Computed values

PdCo2Si2(100) (space group P4/mbm), 13.2 Å thick by hybrid DFT (HSE06) → calculated energy band gap 0.00 eV
Ti3Sn5O16 (space group C2) by hybrid DFT (HSE06) → calculated energy band gap 4.65 eV
SnFe5(10-10) (space group P-3m1), 3.5 Å thick by hybrid DFT (HSE06) → calculated energy band gap 0.00 eV
CaPtGa (space group P-6m2), (11-20) surface, 6.4 Å film by HISS → calculated energy band gap 0.00 eV
MoNi7 (space group Amm2) by hybrid DFT (HSE06) → calculated energy band gap 0.00 eV
SnRa2(111) (space group Fm-3m), 4.9 Å thick by hybrid DFT (HSE06) → calculated energy band gap 0.22 eV
Ti4SiBi2 (space group I4/mcm), (101) surface, 11.1 Å film by DFT (r2SCAN) → calculated energy band gap 0.00 eV
Bi2ZnZr6 (space group P-62m) by DFT (r2SCAN) → calculated energy band gap 0.00 eV
MoMgF6 (space group C2/m), freestanding sheet, thickness 1 layer by HSE06+D3 → calculated energy band gap 2.28 eV
orthorhombic silver indium selenide(010), 8.5 Å thick by HSEsol → calculated energy band gap 1.87 eV; vs lab value: bulk AgInSe2 (I-42d): band gap 1.19 eV (optical transmission edge)
SnHgPb2Te3Se (space group Pm) by r2SCAN-L (remark: doubtful: the gap is so narrow that the bands may be crossed or inverted) → calculated energy band gap 0.14 eV
Mo2AsS2(010) (space group P21/m), 4.7 Å thick by hybrid DFT (HSE06) → calculated energy band gap 0.00 eV
ordered CdS0.5Te0.5(010) (space group Pmc21), 22.5 Å thick by hybrid DFT (HSE06) → calculated energy band gap 1.43 eV
Pt2Co(001) (space group I41/amd), 22.9 Å thick by PBEsol+DMFT → calculated energy band gap 0.00 eV
Mg2Pb2As2O8ClF (space group C2) by hybrid DFT (HSE06) → calculated energy band gap 4.48 eV
Bi2SrLi4 (space group R-3m) by DFT (r2SCAN) → calculated energy band gap 0.91 eV
zinc metasilicate(010) (space group Pnc2), 7.2 Å thick by GW (G0W0@PBEsol) → calculated energy band gap 5.47 eV
AlCuAg2 (space group C2/m) by BLYP → calculated energy band gap 0.00 eV
HgCaI2(11-20) (space group R-3m), 19.7 Å thick by N12 → calculated energy band gap 3.16 eV
Ga2V2Nb(001) (space group C2/m), 9.7 Å thick by HSE03 → calculated energy band gap 0.00 eV
Ag12Au4FeMn (space group P-1) by hybrid DFT (HSE06) → calculated energy band gap 0.00 eV
Mg2Cd3Se2Te3 (space group I-4m2) by WC → calculated energy band gap 1.14 eV
InSn2Te3 (space group P-3m1) by hybrid DFT (HSE06) → calculated energy band gap 0.00 eV
Cu7Au3(100) (space group C2/m), 13.3 Å thick by HSEsol → calculated energy band gap 0.00 eV